rev-vdW-DF2 predicts that a neutral monovacancy (Va(C)) (site 2 of 2) in C in C2/m (36-atom host supercell) (remark: doubtful: the moment doesn't fit the electron count, so bands are partly filled on this k-mesh) has a net spin moment of the cell of 0.885 μB and a largest spin moment on one atom of 0.140 μB. r2SCAN predicts that Sn3O4 in P42/mbc has a theoretical band gap of 1.85 eV. Measurements on Sn3O4 (phase not stated) find an optical gap of 2.73 eV (microwave-hydrothermal flower-like microspheres). r2SCAN gives a Ga2S3(11-20) slab in R-3 (9.3-Å-thick slab) (remark: doubtful: the cells may differ in a second way, such as a distortion that only some of them made, so their differences needn't come from the stated change) a theoretical band gap of 1.43 eV. In experiments on bulk Ga2S3 (Cc), the band gap is 3.2 eV. PBE predicts that NaCl has a theoretical widest gap near the Fermi level of 5.016 eV and a theoretical gap between filled and empty levels of 5.016 eV. Experiment gives it a band gap of 9.0 eV. PBE gives Fe-site Mo (Mo(Fe)) (site 2 of 3) in Fe3Ni4 in R3m (8.33% Mo doping) a lattice constant a of 2.513 Å, a lattice constant c of 43.56 Å, a mean distance from the doped site to its 12 nearest neighbours of 2.553 Å and a change in volume per atom of 0.413 %. PBEsol gives a SnBi(001) slab in Cmce (13.0-Å-thick slab) a mean distance to the nearest neighbour of 3.098 Å, a distance between the film's outermost nuclei of 11.13 Å and a shortest distance between two atoms of 3.020 Å. LDA predicts that a 2D form of α-GeSe in Pnma (1 monolayer) has an electron affinity of 3.78 eV. In the lab, GeSe (Pnma) shows an electron affinity of 4.27 eV (ionisation energy less the band gap). PBE gives a Ge2Si(001) slab in Cmcm (13.1 Å film with H-terminated surfaces) an electron affinity of 3.98 eV. SCAN predicts that Ta-site Hf (Hf(Ta)) in TaNbCo4 in F-43m (1 of 4 replaced) has a density of states within about 0.4 eV of the Fermi level of 0.921 states/eV per atom, a net spin moment of the cell of 22.99 μB and a largest spin moment on one atom of 1.369 μB. PBE+D3(BJ) predicts that a 2D form of In2SeS in P-3m1 (thickness of 3 layers) has a cleavage energy of 0.31 J/m². LDA predicts that Al substituting for Si in TiSiC2 in R3m (under -1% of biaxial strain in the (0001) plane (on the ordered crystal's own axes), 1 in 16) has a theoretical widest gap near the Fermi level of 1.124 eV and a theoretical gap between filled and empty levels of 0.000 eV. HSE06@PBE predicts that In3GaP4 in P-43m has a theoretical band gap of 1.55 eV. When In0.75Ga0.25P (P63mc) is measured, the band gap is 1.6 eV (nanostructure, 10 K, photoluminescence assigned to band-to-band emission). PBEsol predicts that GaAlO3 in R32 has a volume of 9.3 Å³ per atom. MACE-MPA-0 (machine-learned potential) predicts that a chalcopyrite CuInS2(110) slab (5.9-Å-thick slab) has a surface energy of 0.41 J/m². PBE gives neutral interstitial F (F(i)) in zinc-blende TaC (32-atom host supercell) a density of states within about 0.4 eV of the Fermi level of 0.368 states/eV per atom. LDA gives a 2D form of InGaSe2 in R3m (thickness of 4 layers) a theoretical band gap of 0.42 eV.